Calculated properties

NiB (space group P63/mmc), +1% biaxial strain in the (0001) plane
functional: WC
average DOS within approximately ±0.2 eV of the Fermi level: 0.551 states/eV per atom
average Fermi velocity: 3.842 10⁵ m/s

Ruddlesden-Popper Sr2SnO4 (space group I4/mmm), +2.4% biaxial strain in the (100) plane, other dimensions held
functional: SevenNet-0 (machine-learned potential)
strain energy Es: 15.09 meV atom⁻¹
average in-plane stress (tensile positive): 6.186 GPa

DyCo2Si2 (space group I4/mmm)
functional: PBEsol
V/N: 14.1 A^3/atom
expt.: volume 15.10 Å³/atom (diffraction)

IrMn (space group P4/mmm)
functional: LDA (VWN)
remark: not the ground state
average DOS within approximately ±0.2 eV of the Fermi level: 1.080 states/eV per atom
average Fermi velocity: 4.562 10⁵ m/s
spin polarization near EF: 12.77 %
largest local spin magnetic moment μ_spin: 1.105 μB

Li2TiO3 (space group Immm), +3.38% shear strain between [001] and [100]
functional: PBEsol
lowest optical phonon frequency at Γ (imaginary shown as negative): -173.8 cm-1
relative permittivity εr (electronic contribution, averaged over directions): 5.441
orientationally averaged refractive index in the long-wavelength limit: 2.333

Cs4WTeO6 (space group P3), +6.75% shear strain between [1-100] and [11-20]
functional: LDA
strain energy Es: 3.604 meV atom⁻¹
shear stress σs: 0.689 GPa

CaPCl (space group I4mm)
functional: PBEsol
V/N: 27.6 A^3/atom

PbLa2TiO6 (space group R-3)
functional: PBE
ε(0): 114.2

ordered AlAs0.5Sb0.5 (space group P3m1)
functional: PBE
remark: without LO-TO splitting
highest Γ-point phonon frequency: 345 cm-1

Pb2TiSnO6 (space group P4/mmm)
functional: PBEsol
remark: without LO-TO splitting
highest Γ-point phonon frequency: 741 cm-1

LiNbS2 (space group P-3m1)
functional: SevenNet-0 (machine-learned potential)
GH: 30.09 GPa
Hill-averaged Young's modulus: 78.24 GPa
ω_max(Γ) of the simulation cell: 381.1 cm-1
energy relative to the P63/mmc ordering: 286.2 meV atom⁻¹
νH: 0.300
longitudinal wave velocity of the polycrystalline aggregate: 4.960 km/s

NiFe (space group R-3m)
functional: PBEsol
average DOS within approximately ±0.2 eV of the Fermi level: 0.904 states/eV per atom
average Fermi velocity: 3.499 10⁵ m/s
spin polarization near EF: -56.07 %
largest local spin magnetic moment μ_spin: 2.488 μB
expt.: Fe0.5Ni0.5 (alloy, Fm-3m): ordered moment 2.54 μB (single crystal, for Fe, 300 K, disordered, neutron scattering)

ZnInAlO4 (space group Imma), -3% uniaxial strain along [010]
functional: PET-OMat-S (machine-learned potential)
V/N: 11.3 A^3/atom

Pb3Ge2Te5 (space group R-3m), -2% biaxial strain in the (10-10) plane
functional: PBEsol
lattice parameter a: 4.417 Å
c: 53.35 Å
crystallographic density Dx: 7.914 g/cm³
avg. NN distance rNN: 3.042 Å
shortest Pb–neighbor distance in the first coordination shell: 3.165 Å
longest Pb–neighbour distance in the first coordination sphere: 3.192 Å

clausthalite (PbSe)
functional: GFN1-xTB (tight binding)
longitudinal wave velocity of the polycrystalline aggregate: 4.209 km/s
vt (polycrystal): 2.311 km/s
elastic-constant Debye temperature TD: 259.0 K
expt.: longitudinal speed of sound 3200 m/s, or 3.2 km/s (300 K, ultrasonic pulse-echo), transverse speed of sound 1750 m/s (300 K, ultrasonic pulse-echo), Debye temperature 141 K (rock-salt)

ordered Ga0.875Al0.125P0.25As0.75 (space group R3)
functional: PBEsol
formation energy per atom: -0.22 eV atom⁻¹

delta-AuSn (space group P63/mmc), at 2 GPa
functional: LDA (VWN)+SOC
average DOS within approximately ±0.2 eV of the Fermi level: 0.314 states/eV per atom
average Fermi velocity: 11.00 10⁵ m/s

ordered In0.5GaAl0.5O3 (space group Cm)
functional: revPBE+D3(BJ)
me*: 0.25 m0

Sr2HfTiO6 (space group P4/mmm)
functional: PET-OMat-S (machine-learned potential)
V/N: 13.2 A^3/atom

Sb2SeTe2, sheet
functional: PBEsol
me*: 0.10 m0

Li3W4O12 (space group Im-3m)
functional: PET-OMAD-S (machine-learned potential)
remark: without LO-TO splitting
highest Γ-point phonon frequency: 880 cm-1

GeSi5N8 (space group F-43m)
functional: HSE06@PBE
computed direct band gap: 4.871 eV

Cs3KAg2Sb2 (space group Pm)
functional: PBE
me*: 0.27 m0

Sn2CSi5 (space group Cmm2), -2.25% uniaxial strain along [010]
functional: PBEsol
strain energy Es: 3.973 meV atom⁻¹
uniaxial stress σ (positive in tension): -2.844 GPa

RuTe2 (space group Pa-3)
functional: PET-OMat-S (machine-learned potential)
remark: without LO-TO splitting
highest Γ-point phonon frequency: 219 cm-1
expt.: highest zone-centre phonon 247 cm⁻¹ (single crystal, 80 K, far-infrared reflectance peak)

NaBiO3 (space group R3c), started as R3c
functional: PBEsol
vt (polycrystal): 2.869 km/s
elastic-constant Debye temperature TD: 400.6 K

Ta2Zr3C5 (space group P-6m2)
functional: SevenNet-l3i5 (machine-learned potential)
remark: without LO-TO splitting
highest Γ-point phonon frequency: 709 cm-1

ordered Sn0.25Si0.75 (space group P-4m2)
functional: GFN1-xTB (tight binding)
GH: 32.71 GPa
Hill-averaged Young's modulus: 86.41 GPa
elastic tensor component C11: 128.4 GPa
elastic tensor component C12: 45.16 GPa
elastic tensor component C13: 64.93 GPa
elastic tensor component C33: 116.9 GPa

AgInSTe (space group P1)
functional: PET-OMat-S (machine-learned potential)
V/N: 29.8 A^3/atom

AlBP2 (space group C2/m), +2% uniaxial strain along [010]
functional: rev-vdW-DF2
V/N: 15.3 A^3/atom

LiLaIn6 (space group P4/mmm), +3% uniaxial strain along [110]
functional: RPBE
average DOS within approximately ±0.2 eV of the Fermi level: 0.470 states/eV per atom

LaYO3 (space group P3m1), at 10 GPa
functional: PBEsol
remark: without LO-TO splitting
highest Γ-point phonon frequency: 521 cm-1